Computed values

Cu2GaAlO4 [P-3m1]
functional: DFT (r2SCAN)
remark: without LO-TO splitting
highest-frequency Γ mode without LO–TO splitting: 794 cm^-1

alpha-NaTiO(PO4)
functional: DFT (r2SCAN)
remark: without LO-TO splitting
highest-frequency Γ mode without LO–TO splitting: 1137 cm^-1

ilmenite-type lithium tantalate [R-3]
functional: DFT (r2SCAN)
remark: without LO-TO splitting
highest-frequency Γ mode without LO–TO splitting: 793 cm^-1

tetragonal Cs2HgO2 (cesium mercury oxide) [I4/mmm]
functional: r2SCAN+rVV10
remark: without LO-TO splitting
highest-frequency Γ mode without LO–TO splitting: 617 cm^-1

orthorhombic Sr5Sn2As6 (strontium tin arsenide) [Pbam]
functional: r2SCAN+rVV10
remark: without LO-TO splitting
highest-frequency Γ mode without LO–TO splitting: 228 cm^-1

hexagonal Ba3V2Se3S4 [P6_3]
functional: r2SCAN+rVV10
remark: without LO-TO splitting
highest-frequency Γ mode without LO–TO splitting: 488 cm^-1

ZnAu2GeTe4 [I-42m]
functional: r2SCAN+rVV10
remark: has imaginary modes; without LO-TO splitting
highest-frequency Γ mode without LO–TO splitting: 213 cm^-1

tetragonal Hf2TiPd4Sb4 (hafnium titanium palladium antimonide) [I-42m]
functional: DFT (r2SCAN)
remark: without LO-TO splitting
highest-frequency Γ mode without LO–TO splitting: 232 cm^-1

orthorhombic CsPrHgSe3 (cesium praseodymium mercury selenide) [Cmcm]
functional: r2SCAN+rVV10
remark: without LO-TO splitting
highest-frequency Γ mode without LO–TO splitting: 189 cm^-1

orthorhombic Cs2Al2As2O7 [Imm2]
functional: DFT (r2SCAN)
remark: without LO-TO splitting
highest-frequency Γ mode without LO–TO splitting: 940 cm^-1

lacunar spinel AlV4S8 [F-43m]
functional: DFT (r2SCAN)
remark: has imaginary modes; without LO-TO splitting
highest-frequency Γ mode without LO–TO splitting: 457 cm^-1
experiment: highest zone-centre phonon 443 cm⁻¹ (single crystal, 295 K, infrared reflectivity)

orthorhombic ferrous sulfide (FeS) [Cmme]
functional: r2SCAN+rVV10
remark: without LO-TO splitting
highest-frequency Γ mode without LO–TO splitting: 353 cm^-1

orthorhombic CH5MnO4P [Pnma]
functional: r2SCAN+rVV10
remark: without LO-TO splitting
highest-frequency Γ mode without LO–TO splitting: 3613 cm^-1

monoclinic SrGeV2O8 [C2/m]
functional: DFT (r2SCAN)
remark: has imaginary modes; without LO-TO splitting
highest-frequency Γ mode without LO–TO splitting: 974 cm^-1

monoclinic bismuth nickel manganese oxide (Bi2NiMnO6) [C2/c]
functional: r2SCAN+U
remark: without LO-TO splitting
highest-frequency Γ mode without LO–TO splitting: 639 cm^-1

tetragonal CaRu2P2 (calcium ruthenium phosphide) [I4/mmm]
functional: DFT (r2SCAN)
remark: without LO-TO splitting
highest-frequency Γ mode without LO–TO splitting: 380 cm^-1

rhombohedral yttrium monoxide (YO) [R-3m]
functional: DFT (r2SCAN)
remark: without LO-TO splitting
highest-frequency Γ mode without LO–TO splitting: 598 cm^-1

triclinic FeSn2F6 (iron tin fluoride) [P-1]
functional: r2SCAN+U+rVV10
remark: without LO-TO splitting
highest-frequency Γ mode without LO–TO splitting: 414 cm^-1

orthorhombic K2LiCdCl5 (potassium lithium cadmium chloride) [Cmc2_1]
functional: r2SCAN+rVV10
remark: without LO-TO splitting
highest-frequency Γ mode without LO–TO splitting: 456 cm^-1

BaVO2(AsO4) [P21/c]
functional: DFT (r2SCAN)
remark: without LO-TO splitting
highest-frequency Γ mode without LO–TO splitting: 973 cm^-1

tetragonal KTl2TaSe4 (potassium thallium tantalum selenide) [I-42m]
functional: r2SCAN+rVV10
remark: has imaginary modes; without LO-TO splitting
highest-frequency Γ mode without LO–TO splitting: 274 cm^-1

trigonal BaPt(AsO4)2 [P-3]
functional: DFT (r2SCAN)
remark: without LO-TO splitting
highest-frequency Γ mode without LO–TO splitting: 893 cm^-1

AgAlSe2 [P3m1]
functional: DFT (r2SCAN)
remark: without LO-TO splitting
highest-frequency Γ mode without LO–TO splitting: 362 cm^-1

G-phase V6Ni16Si7
functional: DFT (r2SCAN)
remark: without LO-TO splitting
highest-frequency Γ mode without LO–TO splitting: 493 cm^-1

B11 TiAg [P4/nmm]
functional: DFT (r2SCAN)
remark: without LO-TO splitting
highest-frequency Γ mode without LO–TO splitting: 302 cm^-1

triclinic BaYMnSe4 (barium yttrium manganese selenide) [P-1]
functional: r2SCAN+rVV10
remark: has imaginary modes; without LO-TO splitting
highest-frequency Γ mode without LO–TO splitting: 272 cm^-1

triclinic Rb2SiP4O13 [P-1]
functional: DFT (r2SCAN)
remark: without LO-TO splitting
highest-frequency Γ mode without LO–TO splitting: 1334 cm^-1

tetragonal MgCr5S8 (magnesium chromium sulfide) [I-4m2]
functional: r2SCAN+U
remark: without LO-TO splitting
highest-frequency Γ mode without LO–TO splitting: 394 cm^-1

orthorhombic MnSn2S4 (manganese tin sulfide) [Imma]
functional: DFT (r2SCAN)
remark: has imaginary modes; without LO-TO splitting
highest-frequency Γ mode without LO–TO splitting: 287 cm^-1

BaSrZnAs2 [Cmc21]
functional: r2SCAN+rVV10
remark: without LO-TO splitting
highest-frequency Γ mode without LO–TO splitting: 191 cm^-1

rhombohedral TlPrTe2 (thallium praseodymium telluride) [R-3m]
functional: r2SCAN+rVV10
remark: without LO-TO splitting
highest-frequency Γ mode without LO–TO splitting: 142 cm^-1

trigonal ordered InSe0.5S0.5 [P3m1]
functional: r2SCAN+rVV10
remark: without LO-TO splitting
highest-frequency Γ mode without LO–TO splitting: 354 cm^-1